LiMg6In8RuF40 (P-1, #2) / DFT-r2SCAN (remark: the magnetic order is undecided) / magnetization M 0.02 μB/atom
rock-salt ScN (Fm-3m), (100) surface, atoms: as cut / DFT-r2SCAN / ionization potential (semilocal DFT) 3.69 eV / electron affinity (semilocal DFT) 3.38 eV
TaIr2Zn (I4/mmm, #139) / DFT-r2SCAN / bulk modulus B0 274 GPa
CdZn2Se3 (Cc, #9) / DD-RSH-CAM with spin-orbit coupling / computed bandgap energy 2.51 eV
Ag2HgSiTe4 (I-42m), start: r²SCAN / GW (G₀W₀@r2SCAN) / computed bandgap energy 0.79 eV
CuInI4 (I-4) / DFT-HSE06 / computed bandgap energy 2.42 eV
stolzite (lead tungstate), (1 0 1)-oriented surface / DFT-r2SCAN / IP 6.24 eV
Co6AlGe (Fm-3m, #225), point defect H_i / DFT-r2SCAN / interstitial hydrogen binding energy -0.33 eV / partial atomic volume of a single added H atom 1.3 Å³ / total magnetic moment of the cell with one extra H atom relative to the pristine cell -0.30 μ_B
SrTeO3 (P21/m) / HSE06 with spin-orbit coupling where it matters, at 300 K / density of states effective mass for electrons mde with the HSE06 hybrid functional 3.15 mₑ
Ag (silver), (1 1 1)-oriented surface / DFT-r2SCAN / E_vac − EF 4.41 eV; vs experimental value: work function 4.6 eV (fcc, (111) face, 300 K, UPS secondary electron cutoff)
CdAlBiTe (R3m), (01-18) surface / r2SCAN+rVV10 / E_surf 0.48 J/m²
LaMg6Ga2 (P4/mmm, #123), point defect As_i / DFT-r2SCAN / interstitial arsenic binding energy 0.27 eV / partial atomic volume of a single added As atom 31.7 Å³ / total magnetic moment of the cell with one extra As atom relative to the pristine cell 0.00 μ_B
Sr2TaMoO6 (I4/m) / r2SCAN+rVV10 / V/N 12.9 Å³ per atom
TaTe4 (tantalum tetratelluride) (P4/mcc, #124), (1 0 0)-oriented surface / r2SCAN+rVV10 / E_vac − EF 4.86 eV
CaSbS2Br (C2/m), (001) surface / r2SCAN+rVV10 / E_surf 0.30 J/m²
Ta2Mo3Si (P63/mmc), (11-20) surface / r2SCAN+rVV10 / E_surf 3.00 J/m²
U2Ru5In (Pbam), (010) surface / DFT-r2SCAN / E_vac − EF 4.08 eV
Ag3PS4 (silver thiophosphate) (Pmn21, #31) / DFT-HSE06 / computed lowest direct bandgap 2.24 eV; vs experimental value: band gap 2.43 eV (powder, diffuse reflectance)
CuGeON (Pmc21, #26) / r2SCANh / formation energy -0.66 eV/atom
ScO (scandium monoxide) (Pmmn, #59) / DFT-PBEsol / shear modulus G 55 GPa / E-modulus 144 GPa
Sc4SiSe3 (I4/mmm, #139) / r2SCAN+rVV10 / formation energy -1.65 eV/atom
LaMn3Cr4O12 (Im-3) / r2SCAN+U, at 300 K with vibrations / finite-temperature volume V at 300 K (r²SCAN+U, vibrations included) 10.26 Å³ per atom
alumotantite (aluminum tantalate), point defect C_i / r2SCAN, against HSE06's band edges / position of the defect's donor level below E_CBM 1.48 eV / acceptor CTL w.r.t. VBM 4.00 eV / energy separation between the deepest defect level and the nearest band edge 2.04 eV
Hf4ZnN2 (Cmcm, #63) / DFT-r2SCAN / surface energy of the most stable facet and termination in the N-rich limit 1.87 J/m² / work function of the most stable termination of the lowest-energy surface in the N-rich limit 3.73 eV